{"formula": "hexagonal GaTe", "sg": "P6_3mc", "xc": "PET-OMat-S+D3(BJ) (machine-learned potential)", "average volume per atom [Å^3/atom]": 29.8, "lab value": "GaTe (C2/m): volume = 29.94 Å³/atom (diffraction)"}
{"formula": "orthorhombic ordered SnS0.5Se0.5", "sg": "Pmn2_1", "case": "-3% biaxial strain parallel to (010)", "xc": "rev-vdW-DF2", "average volume per atom [Å^3/atom]": 24.9}
{"formula": "orthorhombic Sc2PCl", "sg": "Fmmm", "xc": "r²SCAN", "average volume per atom [Å^3/atom]": 20.4}
{"formula": "AuCu3-type ScIn3", "sg": "Pm-3m", "xc": "r2SCAN+SOC", "average volume per atom [Å^3/atom]": 22.7, "lab value": "volume = 22.18 Å³/atom (diffraction)"}
{"formula": "CoNiF4", "sg": "Cmmm", "case": "+2.4% biaxial strain in the (001) plane", "xc": "LDA+U", "remark": "doubtful: the cell isn't fully relaxed", "average volume per atom [Å^3/atom]": 10.8}
{"formula": "orthorhombic SnSi3C2Ge2", "sg": "Pmm2", "case": "+3% biaxial strain parallel to (001)", "xc": "GGA-PBEsol", "average volume per atom [Å^3/atom]": 17.1}
{"formula": "2H-MoTe2", "case": "[11-20] axis strained uniaxially by -2%", "xc": "rev-vdW-DF2", "average volume per atom [Å^3/atom]": 25.1, "lab value": "unstrained MoTe2 (P63/mmc): volume = 24.96 Å³/atom (diffraction)"}
{"formula": "orthorhombic CoNiGe2", "sg": "Pmc2_1", "case": "+2% biaxial strain parallel to (100)", "xc": "GGA-PBE", "average volume per atom [Å^3/atom]": 13.6}
{"formula": "BaSrZr2O6", "sg": "I4/mmm", "xc": "GGA-PBEsol", "average volume per atom [Å^3/atom]": 14.4}
{"formula": "D022 TaAl3", "sg": "I4/mmm", "xc": "r²SCAN", "average volume per atom [Å^3/atom]": 15.6, "lab value": "volume = 15.75 Å³/atom (293 K, diffraction)"}
{"formula": "orthorhombic HCoSe2", "sg": "Cmcm", "xc": "GGA-PBEsol", "average volume per atom [Å^3/atom]": 16.1}
{"formula": "cubic Tl3NbSe4", "sg": "I-43m", "xc": "revPBE", "average volume per atom [Å^3/atom]": 34.1}
{"formula": "CsP4F13", "sg": "I-4", "case": "-1.5% uniaxial strain along [001]", "xc": "SevenNet-l3i5 (machine-learned potential)", "average volume per atom [Å^3/atom]": 17.6}
{"formula": "hexagonal Zr3Si3P8", "sg": "P-6", "case": "pressure: 10 GPa", "xc": "PET-OMat-S (machine-learned potential)", "average volume per atom [Å^3/atom]": 17.2}
{"formula": "hexagonal TaN", "sg": "P-62m", "xc": "GGA-PBEsol", "average volume per atom [Å^3/atom]": 11.2, "lab value": "volume = 11.34 Å³/atom (diffraction)"}
{"formula": "trigonal ordered Mg0.25Zn0.75O", "sg": "P3m1", "case": "-0.5% biaxial strain parallel to (0001)", "xc": "GGA-PBE", "average volume per atom [Å^3/atom]": 12.3}
{"formula": "rutile PtO2", "xc": "GGA-PBEsol", "average volume per atom [Å^3/atom]": 10.9}
{"formula": "trigonal HfTi2N3", "sg": "P-3m1", "xc": "GGA-PBE", "average volume per atom [Å^3/atom]": 10.4}
{"formula": "kesterite-type Cu2ZnSnS4", "xc": "PET-OMat-S (machine-learned potential)", "average volume per atom [Å^3/atom]": 20.3, "lab value": "volume = 20.02 Å³/atom (293 K, diffraction)"}
{"formula": "orthorhombic MgZn2O3", "sg": "Imm2", "case": "[010] axis strained uniaxially by -2%", "xc": "GGA-PBE", "average volume per atom [Å^3/atom]": 12.2}
{"formula": "trigonal In3BN4", "sg": "P3m1", "xc": "SCAN", "average volume per atom [Å^3/atom]": 13.2}
{"formula": "cubic Cs2AgSbBr6", "case": "-1% biaxial strain parallel to (001)", "xc": "GGA-PBEsol", "average volume per atom [Å^3/atom]": 33.7}
{"formula": "tetragonal ZrMoN2", "sg": "P4/mmm", "xc": "PET-OMAD-S (machine-learned potential)", "average volume per atom [Å^3/atom]": 10.7}
{"formula": "trigonal InAl2Sb3", "sg": "P3m1", "xc": "GGA-PBE", "average volume per atom [Å^3/atom]": 31.9}
{"formula": "trigonal Ga5AlSb6", "sg": "P3m1", "case": "+0.75% biaxial strain parallel to (11-20)", "xc": "r²SCAN", "average volume per atom [Å^3/atom]": 29.3}
{"formula": "trigonal ordered MoS0.5Se1.5", "sg": "P-3m1", "xc": "PBE+D3(BJ)", "average volume per atom [Å^3/atom]": 19.1}
{"formula": "cubic Ni3Pd", "sg": "Fm-3m", "case": "pressure: 2.5 GPa", "xc": "GGA-PBE", "average volume per atom [Å^3/atom]": 12.0}
{"formula": "Ge4SSe3", "sg": "Pm", "case": "+2% biaxial strain in the (001) plane", "xc": "DFT-LDA", "average volume per atom [Å^3/atom]": 21.8}
{"formula": "hexagonal LuLaRu6Si4", "sg": "P6/mmm", "case": "pressure: 1.5 GPa", "xc": "GGA-PBE", "average volume per atom [Å^3/atom]": 16.4}
{"formula": "trigonal ordered Hg0.5Zn0.5Se", "sg": "P3m1", "xc": "r²SCAN", "average volume per atom [Å^3/atom]": 26.0}
{"formula": "HfTiW2Mo2", "sg": "Imm2", "case": "+2% biaxial strain in the (001) plane", "xc": "WC", "average volume per atom [Å^3/atom]": 17.7}
{"formula": "trigonal Ba5NiSn3O12", "sg": "P31m", "xc": "PBE+U", "average volume per atom [Å^3/atom]": 16.9}